Calculated properties

r²SCAN run on Nb3Sb (Pm-3n, cubic), (210) surface plane finished: work function = 4.1 eV
r2SCAN+U run on MgWO4 (Cmmm) finished: bulk modulus B = 156 GPa [measured: MgWO4 (wolframite, P2/c): bulk modulus = 160 GPa (powder, high-pressure x-ray diffraction)]